WZrC2, (11-20)-oriented film, thickness ≈ 9 Å, indices referred to the ordered cell by GGA-PBEsol → electron work function 3.89 eV
SrSi, (100)-oriented film, about 9 Å thick, with calcium in place of the outermost strontium by GGA-PBE → electron work function 3.47 eV
L12 Ni3Fe (Pm-3m), (111) surface, 6.0 Å film by DFT-LDA → electron work function 5.11 eV
(311)-oriented L12 Al3Li surface, 12.1 Å thick layer by PBE+D3 → electron work function 4.14 eV
(110)-oriented Fe surface (Fm-3m, No. 225), 9.6 Å thick layer by GGA-PBEsol (remark: doubtful) → electron work function 4.58 eV [experiment: Fe (Im-3m): work function = 5.12 eV ((110) face)]
InP, (10-10)-oriented film, approximately 10 Å thick by GGA-PBE → electron work function 5.32 eV
InS, I incorporated on the S sublattice (IS) in a sheet, on 1 of 18 sublattice sites by GGA-PBE (remark: doubtful) → electron work function 4.30 eV
Co3Se4, (001) film, about 11 Å thick, with S for the outermost Se by HSEsol (remark: doubtful: this k-mesh is coarse for a metal) → electron work function 5.50 eV
(101)-oriented Co2BaAs2 surface (I4/mmm, No. 139), 11.1 Å thick layer by PW91 → electron work function 3.64 eV
InTeI, Sb incorporated on the Te sublattice (SbTe) in a sheet, 25% Sb doping by DFT-LDA (remark: doubtful) → electron work function 5.83 eV
HfZrSi2 (Pmc21), (010) surface, 10.5 Å film by DFT-LDA → electron work function 4.09 eV
rutile VO2 (P42/mnm), (001) surface, 5.7 Å film by GGA-PBE → electron work function 4.83 eV [experiment: VO2 (P21/c): work function = 4.81 eV]